Compound	Symmetry	System	expt.	Functional	Remark	Result
F6GeSr	Fm-3m	-	-	SevenNet-0 (machine-learned potential)	-	Hill shear modulus 20.03 GPa; Young's modulus (Voigt–Reuss–Hill average) 53.15 GPa; elastic stiffness c11 129.7 GPa; elastic stiffness c12 11.82 GPa; elastic stiffness c44 7.73 GPa; Poisson's ratio from the Hill-averaged bulk and shear moduli 0.327
MnPd3Ag4	Immm	-	-	MACE-MPA-0 (machine-learned potential)	-	Hill shear modulus 37.04 GPa; Young's modulus (Voigt–Reuss–Hill average) 99.72 GPa; Poisson's ratio from the Hill-averaged bulk and shear moduli 0.346; longitudinal sound velocity vl (polycrystalline) 3.949 km s⁻¹; polycrystalline transverse sound velocity 1.916 km s⁻¹; Debye temperature derived from elastic moduli 251.4 K
Pt5Ni3	I-4m2	-	-	MACE-MPA-0 (machine-learned potential)	-	Hill shear modulus 74.91 GPa; Young's modulus (Voigt–Reuss–Hill average) 202.9 GPa; elastic stiffness c11 297.2 GPa; elastic stiffness c12 202.3 GPa; elastic stiffness c13 195.0 GPa; elastic stiffness c33 310.5 GPa
AsAuZn	P63mc	-	-	PET-OMat-S (machine-learned potential)	-	Hill shear modulus 10.86 GPa; Young's modulus (Voigt–Reuss–Hill average) 30.91 GPa; elastic stiffness c11 112.8 GPa; elastic stiffness c12 104.7 GPa; elastic stiffness c13 40.12 GPa; elastic stiffness c33 66.68 GPa
Al3SSe2	P3m1	-	-	rev-vdW-DF2	-	Hill shear modulus 19.10 GPa; Young's modulus (Voigt–Reuss–Hill average) 47.69 GPa; elastic stiffness c11 97.66 GPa; elastic stiffness c12 25.91 GPa; elastic stiffness c13 10.29 GPa
Br6PbSbTl	P312	-	-	PET-OMAD-S (machine-learned potential)	-	Hill shear modulus 3.67 GPa; Young's modulus (Voigt–Reuss–Hill average) 10.14 GPa; elastic stiffness c11 23.31 GPa; elastic stiffness c12 16.60 GPa; elastic stiffness c13 11.16 GPa; elastic stiffness c33 13.51 GPa
Au2La3Si4	C2/m	-	-	SevenNet-0 (machine-learned potential)	-	Hill shear modulus 27.03 GPa; Young's modulus (Voigt–Reuss–Hill average) 74.02 GPa; Poisson's ratio from the Hill-averaged bulk and shear moduli 0.369; longitudinal sound velocity vl (polycrystalline) 4.175 km s⁻¹; polycrystalline transverse sound velocity 1.901 km s⁻¹; Debye temperature derived from elastic moduli 225.1 K
Fe2Ni3V	P4/mmm	-	-	MACE-MPA-0 (machine-learned potential)	-	Hill shear modulus 92.93 GPa; Young's modulus (Voigt–Reuss–Hill average) 241.2 GPa; elastic stiffness c11 328.6 GPa; elastic stiffness c12 97.80 GPa; elastic stiffness c13 146.0 GPa; elastic stiffness c33 363.1 GPa
Au7Mn	I4/mmm	-	-	SevenNet-l3i5 (machine-learned potential)	-	Hill shear modulus 11.90 GPa; Young's modulus (Voigt–Reuss–Hill average) 34.60 GPa; highest zone-center phonon frequency of the computed cell 152.4 cm-1; Poisson's ratio from the Hill-averaged bulk and shear moduli 0.454; longitudinal sound velocity vl (polycrystalline) 2.887 km s⁻¹; polycrystalline transverse sound velocity 0.836 km s⁻¹
ordered Ta0.5Nb0.5W0.5Mo0.5	P4222	-	Ta0.5Nb0.5W0.5Mo0.5 (alloy, Im-3m): Young's modulus 220 GPa (296 K, static compression test)	PET-OMat-S (machine-learned potential)	-	Hill shear modulus 59.76 GPa; Young's modulus (Voigt–Reuss–Hill average) 164.7 GPa; highest zone-center phonon frequency of the computed cell 237.1 cm-1; relative energy E_rel (reference: F-43m ordering) -0.383 meV/atom; Poisson's ratio from the Hill-averaged bulk and shear moduli 0.378; longitudinal sound velocity vl (polycrystalline) 4.747 km s⁻¹
AgIn4Pt2	R-3m	-	-	MACE-MPA-0 (machine-learned potential)	-	Hill shear modulus 19.22 GPa; Young's modulus (Voigt–Reuss–Hill average) 52.44 GPa; elastic stiffness c11 80.56 GPa; elastic stiffness c12 50.10 GPa; elastic stiffness c13 50.78 GPa; elastic stiffness c33 129.2 GPa
Hg3Se5TeZn3	P3m1	-	-	Stillinger-Weber (force field)	-	Hill shear modulus 21.74 GPa; Young's modulus (Voigt–Reuss–Hill average) 58.15 GPa; elastic stiffness c11 95.92 GPa; elastic stiffness c12 46.98 GPa; elastic stiffness c13 40.86 GPa; elastic stiffness c33 87.58 GPa
NiAs-type BaO	-	-	BaO (rock salt, Fm-3m): shear modulus 35.55 GPa (single crystal, 298 K, Hill average from single-crystal constants, ultrasonic pulse)	PET-OMAD-S (machine-learned potential)	-	Hill shear modulus 28.13 GPa; Young's modulus (Voigt–Reuss–Hill average) 74.57 GPa; elastic stiffness c11 108.8 GPa; elastic stiffness c12 68.07 GPa; elastic stiffness c13 30.82 GPa; elastic stiffness c33 165.1 GPa
Ag8Al	I4/mmm	-	-	EAM (force field)	-	Hill shear modulus 29.82 GPa; Young's modulus (Voigt–Reuss–Hill average) 81.37 GPa; elastic stiffness c11 151.3 GPa; elastic stiffness c12 60.08 GPa; elastic stiffness c13 88.77 GPa; elastic stiffness c33 121.5 GPa
Zr3Pt3Ge2Si	P-62m	-	-	MACE-MPA-0 (machine-learned potential)	-	Hill shear modulus 69.18 GPa; Young's modulus (Voigt–Reuss–Hill average) 181.9 GPa; elastic stiffness c11 244.5 GPa; elastic stiffness c12 119.8 GPa; elastic stiffness c13 132.8 GPa; elastic stiffness c33 212.6 GPa
Ca2In9La	I4/mmm	I4/mmm ordered phase, 67% dissimilar pairs	-	MACE-MPA-0 (machine-learned potential)	-	Hill shear modulus 21.13 GPa; Young's modulus (Voigt–Reuss–Hill average) 52.89 GPa; highest zone-center phonon frequency of the computed cell 161.9 cm-1; relative energy E_rel (reference: P4/mmm ordering) 6.370 meV/atom; Poisson's ratio from the Hill-averaged bulk and shear moduli 0.252; longitudinal sound velocity vl (polycrystalline) 3.145 km s⁻¹
Ge3Se2Te	P3m1	-	-	rev-vdW-DF2	-	Hill shear modulus 26.63 GPa; Young's modulus (Voigt–Reuss–Hill average) 65.33 GPa; elastic stiffness c11 100.1 GPa; elastic stiffness c12 22.58 GPa; elastic stiffness c13 24.41 GPa
Cu2LuMg	Cmcm	-	-	MACE-MPA-0 (machine-learned potential)	-	Hill shear modulus 24.54 GPa; Young's modulus (Voigt–Reuss–Hill average) 64.98 GPa; total energy with respect to the Fm-3m structure 56.95 meV/atom; Poisson's ratio from the Hill-averaged bulk and shear moduli 0.324; longitudinal sound velocity vl (polycrystalline) 3.630 km s⁻¹; polycrystalline transverse sound velocity 1.852 km s⁻¹
BaCaOSb2Sr2	I4mm	-	-	MACE-MPA-0 (machine-learned potential)	-	Hill shear modulus 21.92 GPa; Young's modulus (Voigt–Reuss–Hill average) 54.39 GPa; elastic stiffness c11 72.31 GPa; elastic stiffness c12 21.83 GPa; elastic stiffness c13 20.22 GPa; elastic stiffness c33 50.17 GPa
GePbPt10	Pmmm	lattice parameters set to Pt10SnPb values	-	PET-MAD-S 1.6 (machine-learned potential)	-	Hill shear modulus 32.08 GPa; Young's modulus (Voigt–Reuss–Hill average) 90.73 GPa; Poisson's ratio from the Hill-averaged bulk and shear moduli 0.414; longitudinal sound velocity vl (polycrystalline) 3.398 km s⁻¹; polycrystalline transverse sound velocity 1.302 km s⁻¹; Debye temperature derived from elastic moduli 173.3 K
Ag2Mn3Rh	Amm2	-	-	PET-OMat-S (machine-learned potential)	not the ground state	Hill shear modulus 31.65 GPa; Young's modulus (Voigt–Reuss–Hill average) 85.38 GPa; Poisson's ratio from the Hill-averaged bulk and shear moduli 0.349; longitudinal sound velocity vl (polycrystalline) 4.009 km s⁻¹; polycrystalline transverse sound velocity 1.932 km s⁻¹; Debye temperature derived from elastic moduli 257.8 K
CdHfN2	I41/amd	-	-	PBEsol	-	Hill shear modulus 92.38 GPa; Young's modulus (Voigt–Reuss–Hill average) 238.7 GPa; elastic stiffness c11 361.0 GPa; elastic stiffness c12 171.7 GPa; elastic stiffness c13 138.1 GPa
anatase (O2Ti)	-	-	O2Ti (P42/mnm): shear modulus 111.6 GPa (Hill average of measured elastic constants); O2Ti (phase not stated): Young's modulus 283 GPa (298 K, isotropic average from single-crystal elastic constants), Poisson's ratio 0.28 (polycrystal, 298 K), longitudinal speed of sound 9.26 km/s (298 K); O2Ti (rutile, P42/mnm): transverse speed of sound 5.4 km/s (single crystal)	Buckingham (force field)	-	Hill shear modulus 58.64 GPa; Young's modulus (Voigt–Reuss–Hill average) 158.4 GPa; total energy with respect to the Pbcn structure 89.31 meV/atom; Poisson's ratio from the Hill-averaged bulk and shear moduli 0.350; longitudinal sound velocity vl (polycrystalline) 8.080 km s⁻¹; polycrystalline transverse sound velocity 3.878 km s⁻¹
Cu7Sb	Fm-3m	-	-	GFN1-xTB (tight binding)	-	Hill shear modulus 20.44 GPa; Young's modulus (Voigt–Reuss–Hill average) 57.33 GPa; elastic stiffness c11 110.8 GPa; elastic stiffness c12 91.45 GPa; elastic stiffness c44 33.57 GPa; Poisson's ratio from the Hill-averaged bulk and shear moduli 0.402